- orthorhombic In3SbBi2 (Pmm2), (001)-plane biaxial strain: +2%: PBEsol average volume per atom 29.0 A^3/atom
- Ga6TeSe2S3, 2D sheet, uniaxial strain of -1.6% parallel to the shortest primitive vector: PET-OMat-S (machine-learned potential) E_strain 1.466 meV/atom, uniaxial membrane stress (negative in compression) -0.972 N/m
- rhombohedral silver aluminum platinum oxide (AgAlPt3O8) (R3m), (0001)-plane biaxial strain: +2%: HSE06@PBE calculated min. direct gap 2.837 eV
- platinum telluride (PtTe2), 2D sheet, strained +2% along both in-plane axes: revPBE E_strain 8.751 meV/atom, average in-plane stress (tensile positive) 1.526 N/m
- monoclinic zirconium vanadium selenide (ZrVSe4) (Pc), (001)-plane biaxial strain: +1.6%: SevenNet-l3i5 (machine-learned potential) (remark: doubtful: it relaxed to a cell whose proportions differ from the given one's by over 8%) average volume per atom 21.5 A^3/atom
- rhombohedral aluminum gallium magnesium oxide (AlGaMgO4) (R3m): LAK calculated min. direct gap 3.942 eV
- TiO2 (P3221): PBE0 calculated min. direct gap 5.772 eV; vs expt.: TiO2 (anatase, I41/amd): smallest direct gap 3.98 eV (experiment quoted from earlier work)
- Co3Pt2Ni3 (P-4m2), -1.6% biaxial strain in the (001) plane: LDA N(E) within ~0.2 eV of EF 1.314 states/eV per atom, spin polarization near the Fermi level -45.04 %, highest spin moment of any atom 1.548 μB, E_strain 5.762 meV/atom, mean biaxial stress (tension positive) -5.604 GPa